| Formula | Symmetry | Case | observed | Functional | Remark | Computed E_g [eV] |
|---|---|---|---|---|---|---|
| LiTiAlGa | Pmm2 | - | - | DFT (LDA) | - | 0.0 |
| Ta2V2CN3(11-20) surface | P3m1 | film thickness 7.8 Å | - | hybrid DFT (HSE06) | - | 0.0 |
| Sc3BiS6(010) surface | P21/m | film thickness 7.5 Å | - | hybrid DFT (HSE06) | - | 2.5 |
| HgSb2 | - | (110)-oriented film, ≈10 Å thick, Sb → As substitution at the outermost Sb sites | - | DFT-PBEsol | - | 0.0 |
| KLiS(100) surface | P4/nmm | film thickness 4.3 Å | - | hybrid DFT (HSE06) | - | 2.7 |
| Cr2HfVN4 | R3m | - | - | hybrid DFT (HSE06) | - | 0.0 |
| BeHg2Te3(100) surface | Cmc21 | film thickness 13.1 Å | - | DFT (LDA) | - | 1.0 |
| La2MnNiO6(010) surface | P21/c | film thickness 5.4 Å | bulk La2MnNiO6 (monoclinic B-site ordered double perovskite, P21/c): band gap = 1.42 eV (ceramic, UV-visible absorption) | DFT-PBEsol | doubtful: the gap is so narrow that the bands may be crossed or inverted | 0.1 |
| Po2Bi2Se | C2/m | - | - | B3PW91 | - | 0.3 |
| BaMnFeP2 | I-4m2 | (100) surface, 5.7 Å film | - | hybrid DFT (HSE06) | - | 0.0 |
| SrPb2Te3 | C2/m | - | - | HISS | - | 1.9 |
| CaYCuTe3(010) surface | P21/m | film thickness 8.4 Å | - | hybrid DFT (HSE06) | - | 2.1 |
| SrCaMgP2 | Cmc21 | - | - | DSH | - | 2.1 |
| NiS (nickel sulphide) | P42/mmc | - | NiS (hexagonal NiAs-type, low-temperature phase, P63/mmc): band gap = 0.15 eV (single crystal, optical reflectivity) | TASK | - | 0.0 |
| Pd7Al3 | C2/m | (110) surface, 11.6 Å film | - | hybrid DFT (HSE06) | - | 0.0 |
| Sc5HfN6(010) surface | C2/m | film thickness 14.2 Å | - | DFT-PBEsol | - | 0.0 |
| MgIrLi2 | Fmmm | - | - | DFT-PBEsol | - | 0.0 |
| ZrInN2 | P4/nmm | - | - | optB88-vdW | - | 0.0 |
| ordered Sn0.25Ge0.75Se0.75Te0.25(11-20) surface | R3m | film thickness 4.0 Å | - | DFT (LDA) | - | 0.9 |
| In3P2As | I-4m2 | - | - | DFT-PBEsol | - | 0.2 |
| Au5Ag4 | I4/mmm | - | - | HSE12s | - | 0.0 |
| La2CoAlO6(11-20) surface | R-3 | film thickness 10.7 Å | - | EV93 | - | 0.7 |
| GaAl3As3Sb | P3m1 | (11-20) surface, 10.2 Å film | - | DFT (LDA) | - | 1.1 |
| AuZnGe | F-43m | (110) surface, 8.6 Å film | - | hybrid DFT (HSE06) | - | 0.0 |
| K2Cd3SnP4(010) surface | Cm | film thickness 8.6 Å | - | optB88-vdW | - | 0.5 |
| Hf4CN3(10-10) surface | P-3m1 | film thickness 5.5 Å | - | hybrid DFT (HSE06) | - | 0.0 |
| Hf2RuSi2(100) surface | P4/mbm | film thickness 12.5 Å | - | hybrid DFT (HSE06) | - | 0.0 |
| Y2InP | R-3m | (11-20) surface, 7.7 Å film | - | hybrid DFT (HSE06) | - | 0.0 |
| Ba2TeH2(101) surface | I4/mmm | film thickness 12.4 Å | - | vdW-DF3-opt2 | - | 1.6 |
| Hg2SiTe4(101) surface | I-42m | film thickness 5.6 Å | - | HISS | - | 2.5 |
| L21 GdPd2In(110) surface | - | film thickness 4.8 Å | - | DFT-PBEsol | - | 0.0 |
| Ag2Zn2Sn | P4/mbm | (100) surface, 7.8 Å film | - | hybrid DFT (HSE06) | - | 0.0 |